| Compound | Space group | Method | Volume [Å³/atom] | lab value |
|---|---|---|---|---|
| pyrochlore Ti2Y2O7 | Fd-3m | r2SCAN+rVV10 | 12 | volume 11.70 Å³/atom (293 K, diffraction) |